Calculated properties

tetragonal SnSiO4 [I-4], under biaxial strain of +1% in the (110) plane, other dimensions fixed
functional: HSE06@PBE
calculated E_gap: 5.06 eV

HfSnSe2S2, 2D sheet, uniaxial strain of +1.6% in the sheet plane, transverse to the shortest primitive vector, no Poisson relaxation
functional: PBE
calculated E_gap: 0.00 eV

KBi2 [Fd-3m]
functional: PBE
calculated E_gap: 0.00 eV
observed: band gap 0 eV (a metal, no gap)

tetragonal YPbPS [P4/mmm], (001) in-plane biaxial strain of -3%
functional: r²SCAN+rVV10
calculated E_gap: 0.00 eV

trigonal Sn3S5Se [P3m1], (0001) in-plane biaxial strain of -2.25%
functional: LDA (VWN)
calculated E_gap: 0.41 eV

orthorhombic ScInAlGaN4 [Imma], (010) in-plane biaxial strain of -1.6%
functional: LDA (VWN)
calculated E_gap: 1.92 eV

hexagonal WSTe [P-6m2]
functional: optB86b-vdW
remark: doubtful: the gap is so narrow that the bands may be crossed or inverted
calculated E_gap: 0.03 eV

perovskite BaSnO3, ε_[110] = -1.5%, uniaxial
functional: LAK
calculated E_gap: 2.08 eV
observed: unstrained BaSnO3 (perovskite, Pm-3m): band gap 3.1 eV

monoclinic ScBi2FeO6 [C2/m]
functional: vdW-DF-cx
calculated E_gap: 0.00 eV

SnSe2O6 [Pa-3], -0.75% uniaxial strain along [001]
functional: PBEsol
calculated E_gap: 2.91 eV

ScB2N3 [C2/m], on the lattice of AlB2N3
functional: HSEsol
calculated E_gap: 2.46 eV

rhombohedral Al2TeSe [R3m]
functional: HSE06@PBE
calculated E_gap: 1.60 eV